PET-MAD (a learned potential that was trained on r2SCAN), at its own relaxed structure and not DFT's gives karrooite (MgTi2O5) (Cmcm) an average volume per atom of 11.4 Å^3/atom. As measured, it has a volume of 11.37 Å³/atom (diffraction). DFT-HSE06 gives LaPO4 (P21/c) an electronic contribution to the dielectric constant of 3.17. vdW-DF3-opt2 gives SmAlO3 (Pnma) a bulk modulus B of 191 GPa. Experiment gives it a bulk modulus of 198 GPa (orthorhombic perovskite, Brillouin scattering). PET-OMATPES (a learned potential that was trained on r2SCAN), at its own relaxed structure and not DFT's gives B2 TlBr a heat of formation of -0.98 eV per atom. In the lab, it shows a formation enthalpy of -41.2 kcal/mol (298 K). DFT-r2SCAN gives A15 PbNb3 (Pm-3n, #223) a net spin moment of 0.08 μB/atom. revTPSS gives tetragonal BiOCl (P4/nmm) an average volume per atom of 18.9 Å^3/atom. Experiment gives it a volume of 18.52 Å³/atom (diffraction). revPBE gives tetragonal AgZr2 (I4/mmm, #139) an average volume per atom of 21.9 Å^3/atom. Experimentally, it has a volume of 21.08 Å³/atom (diffraction). B3LYP gives cubic TiCu3LiS4 (P-43m, #215) (r²SCAN-relaxed geometry) a computed lowest direct bandgap of 3.38 eV.